DFT results

VBaAs₂O₈ [C2/m, monoclinic], at 5 GPa / PBEsol / density of states within about 0.4 eV of the Fermi level: 0.213 states/eV per atom / spin polarisation near the Fermi level: 96.07 % / largest spin moment on one atom: 0.938 μB
In₂SeS [P2/m, monoclinic] / HSE06 (remark: doubtful) / electron effective mass: 0.31 m_e
CBrN [R3m, rhombohedral] / SevenNet-0+D3(BJ) (machine-learned potential) / shear modulus (Hill average): 5.78 GPa / Young's modulus (Hill average): 15.10 GPa / elastic constant C11: 9.95 GPa / elastic constant C12: 5.20 GPa / elastic constant C13: 3.78 GPa / elastic constant C33: 121.4 GPa
Fe3CoPtNi [P4mm] / PET-OMat-S (machine-learned potential) / formation energy: -0.03 eV/atom
Mn₂SnF₆ [P-31m, trigonal] / PBEsol / volume: 14.8 Å³/atom
YC [P-6m2, hexagonal] / HSE06 / formation energy: 0.44 eV/atom
Cs2NaVI6 [P-3m1], +4.5% shear strain between [1-100] and [0001] / HSE06 / magnetic moment: 0.20 μB/atom
Nb₇V [P4/mmm, tetragonal] / TPSS / density of states within about 0.2 eV of the Fermi level: 1.603 states/eV per atom
Zn₂CuCaSe₄ [I-42m, tetragonal], +1.2% uniaxial strain along [110] / r2SCAN / lattice constant a: 5.788 Å / lattice constant c: 11.93 Å / density: 4.573 g/cm³ / mean distance to the nearest neighbour: 2.477 Å / shortest distance from Cu to its first shell of neighbours: 2.411 Å / longest distance from Cu to its first shell of neighbours: 2.418 Å
Au5Zn [P-62m] / PET-OMat-S (machine-learned potential) / lowest optical phonon at the zone centre (negative if imaginary): 44.88 cm⁻¹
TiCo2IrSi5 [P3m1], -1% biaxial strain in the (0001) plane / rSCAN / density of states within about 0.2 eV of the Fermi level: 0.511 states/eV per atom
high quartz (SiO₂) / SCAN / calculated band gap: 6.18 eV [observed: SiO2 (phase not stated): band gap = 9.0 eV (300 K)]
ZnCu₂Sc₃ [P4/mmm, tetragonal] / PET-OMAD-S (machine-learned potential) / lowest optical phonon at the zone centre (negative if imaginary): 102.4 cm⁻¹
Co₄Fe₃Si [I4/mmm, tetragonal] / PET-OMat-S (machine-learned potential) / volume: 11.3 Å³/atom
BiCoRh₂ [I4/mmm, tetragonal] / WC / volume: 15.3 Å³/atom
hexagonal TiB₂ / HSE06 / density of states within about 0.2 eV of the Fermi level: 0.109 states/eV per atom / shear modulus (Hill average): 284.6 GPa / Young's modulus (Hill average): 634.0 GPa / elastic constant C11: 716.1 GPa / elastic constant C12: 67.52 GPa / elastic constant C13: 102.9 GPa [observed: shear modulus = 230 GPa (300 K), Young's modulus = 530 GPa (hexagonal), C11 = 690 GPa (single crystal), C12 = 48.98 GPa (single crystal, 300 K), C13 = 93 GPa (single crystal, dynamic resonance)]
MoLa₂O₆ [I-42m, tetragonal], at 12 GPa / PBEsol (remark: doubtful) / electron effective mass: 1.08 m_e
Mn₈Ge [I4/mmm, tetragonal] / PET-OMat-S (machine-learned potential) / lowest optical phonon at the zone centre (negative if imaginary): -65.67 cm⁻¹
Zn₂Ga₂O₅ [P-3m1, trigonal] / GW (G0W0@PBE) / calculated smallest direct gap: 3.023 eV
ReNi7 [P-6m2] / PBEsol / formation energy: 0.02 eV/atom
TaP [Fm-3m] / PBEsol / formation energy: -0.48 eV/atom
InAl5NAs5 [P3m1] / r2SCAN / volume: 21.6 Å³/atom
RbMnAs [P4/nmm] / BEEF-vdW (remark: doubtful: this method may have relaxed the cell to another structure than the given one) / density of states within about 0.2 eV of the Fermi level: 0.347 states/eV per atom / largest spin moment on one atom: 3.717 μB [observed: ordered moment = 4.05 μB (for Mn, at 10.6 K, by neutron diffraction)]
Al₄Pd₅Y [P4/mmm, tetragonal], -0.75% uniaxial strain along [100] / vdW-DF2 (remark: doubtful) / density of states within about 0.2 eV of the Fermi level: 0.395 states/eV per atom
NiCuCo₄Ti₂ [P4/mmm, tetragonal], at 10 GPa / PBEsol / density of states within about 0.4 eV of the Fermi level: 0.882 states/eV per atom / spin polarisation near the Fermi level: -36.06 % / largest spin moment on one atom: 0.691 μB
AlPd₄ [I4/m, tetragonal] / PBEsol+DMFT / largest lasting moment of a d shell in the paramagnet: 0.012 μB / largest instantaneous moment of a d shell: 0.676 μB / mass enhancement of the quasiparticles: 1.051
BaIrRhO6 [P312], at 8 GPa / optPBE-vdW (remark: doubtful: the average over energy may be far from the value at the Fermi level itself, and can even change the other way) / density of states within about 0.2 eV of the Fermi level: 0.618 states/eV per atom
HgAgKS₂ [C2/m, monoclinic], -3% biaxial strain in the (010) plane / r2SCAN / electron effective mass: 0.20 m_e
zinc-blende MnTe, +0.75% biaxial strain in the (111) plane / MS-PBEl / largest spin moment on one atom: 4.454 μB [observed: unstrained MnTe (NiAs type, P63/mmc): ordered moment = 5 μB (for Mn)]
VHfSi [P4/nmm, tetragonal] / LAK / volume: 16.2 Å³/atom
C₁₄H₈S₂ [P2₁/c, monoclinic], at 4 GPa / SCC-DFTB+LJ (tight binding) / electron effective mass: 3.05 m_e
MnBa₂P₂O₈ [C2/m, monoclinic], +1.6% biaxial strain in the (001) plane / PBEsol (remark: doubtful) / hole mass (harmonic mean over directions): 1.834 m_e